Computed values

[HSE06@PBE] Ga2PAs (space group P3m1), (11-20) surface, 3.9 Å film: calculated band gap = 2.58 eV [lab value: bulk Ga2PAs (alloy, F-43m): band gap = 2.0 eV (300 K)]
[HSE06] ZnSnSb₂ (space group I4̄2d), (110) facet, 8.9 Å film: calculated band gap = 0.59 eV [lab value: bulk ZnSnSb2 (chalcopyrite, I-42d): band gap = 0.4 eV]
[PBE0@PBE] Ga₃Al₃As₂P₄ (space group Cm): calculated band gap = 2.74 eV
[LAK] ordered K₀.₅Na₀.₅H, (110)-oriented film, about 10 Å thick ({100} on the underlying cubic axes), with Ag for the outermost K: calculated band gap = 1.75 eV
[HSE06@PBE] LiAlS₂ (space group P3m1), (112̄0) facet, 7.5 Å film: calculated band gap = 3.82 eV
[WC] TaAg (space group P4/nmm), (001) facet, 6.0 Å film: calculated band gap = 0.00 eV
[HSE06@PBE] ordered W₀.₅Mo₀.₅Te₂ (space group Pmma), atomically thin sheet, 1 layer: calculated band gap = 1.60 eV
[rSCAN] tetragonal CaTiO₃: calculated band gap = 2.68 eV [lab value: CaTiO3 (orthorhombic, Pnma): band gap = 3.6 eV]
[PBE] In2Hf2O7 (space group C2/m): calculated band gap = 2.59 eV
[PBE] ordered Hf₀.₅Zr₀.₅O₂ (space group Cmmm), (100) facet, 10.2 Å film: calculated band gap = 2.51 eV
[r²SCAN] Cd3Se2Te (space group Cmc21), (110) surface, 8.7 Å film: calculated band gap = 1.92 eV
[PBE0] NiO₈ICl (space group R3), atomically thin sheet, 1 layer: calculated band gap = 4.58 eV
[r²SCAN] InGaN2 (space group R-3m), (11-20) surface, 7.8 Å film: calculated band gap = 0.00 eV [lab value: In0.5Ga0.5N (alloy, wurtzite, P63mc): band gap = 1.75 eV (film, 295 K, optical absorption)]
[PBE] ZnZr₂ (space group I4/mmm), (101) facet, 12.6 Å film: calculated band gap = 0.00 eV
[r²SCAN] CsInI₂ (space group P3̄m1): calculated band gap = 2.68 eV
[PBEsol] Al5P3As2 (space group R3m), (11-20) surface, 7.9 Å film: calculated band gap = 1.16 eV